When K2Sn2AsSb [P3m1] is calculated with DFT (PBE), the atomic volume is 35.3 Å^3/atom.

When epsilon-Ag3Sn [Pmmn] is calculated with PET-OMAD-S (machine-learned potential), the atomic volume is 18.1 Å^3/atom. Measurements on it find a volume of 18.49 Å³/atom (diffraction).

We ran rev-vdW-DF2 on W2SnMoSe4Te4 [Cm] and found that its atomic volume is 24.7 Å^3/atom.

We ran PET-OMat-S (machine-learned potential) on SnGe3 [P3m1] (biaxial ε∥ = -0.8%, (0001) plane) and found that its atomic volume is 26.7 Å^3/atom.

When CuH2 [P42/mnm] is calculated with DFT-LDA, the atomic volume is 6.9 Å^3/atom.

We ran DFT (PBE) on Tb6Co2Sn [Immm] and found that its atomic volume is 25.4 Å^3/atom.

We ran DFT (r2SCAN) on HfZrN [Pm] (-0.75% biaxial strain in the (001) plane) and found that its atomic volume is 15.6 Å^3/atom.

When hcp Co (biaxial ε∥ = +0.8%, (0001) plane) is calculated with PET-OMat-S (machine-learned potential), the atomic volume is 10.9 Å^3/atom. In the lab, unstrained Co (P63/mmc) shows a volume of 11.08 Å³/atom (diffraction).